crystal, symmetry, case, method, remark, result, experimental value
Gd2O3, P-3m1, on the lattice of Y2O3, PBEsol, -, maximum atom-resolved spin moment 6.875 Bohr magnetons, -
NaMnO2, P-1, -0.5% uniaxial strain along [001], vdW-DF, -, maximum atom-resolved spin moment 3.458 Bohr magnetons, "unstrained NaMnO2 (P-1): ordered moment = 2.92 μB (for Mn, neutron powder diffraction)"
CaMnTe2, C2/m, -, PBE, -, maximum atom-resolved spin moment 4.258 Bohr magnetons, -
AgHgFeF6, P-31c, -, PBE+U, -, maximum atom-resolved spin moment 4.410 Bohr magnetons, -
Ca2Cr2O5, Pbam, "+2% biaxial strain in the (001) plane, other dimensions held", PBEsol, not the ground state, maximum atom-resolved spin moment 2.205 Bohr magnetons; strain energy per atom 7.455 meV per atom; mean in-plane normal stress in the tension-positive convention 4.988 GPa, -
CdMnSe2, Pm, -, r²SCAN, -, maximum atom-resolved spin moment 4.386 Bohr magnetons, -
VSe, Cmcm, +2.25% shear strain between [010] and [001], RPBE, -, maximum atom-resolved spin moment 2.227 Bohr magnetons, -
CrNiAg4, P6_222, -, PBE, -, maximum atom-resolved spin moment 3.480 Bohr magnetons, -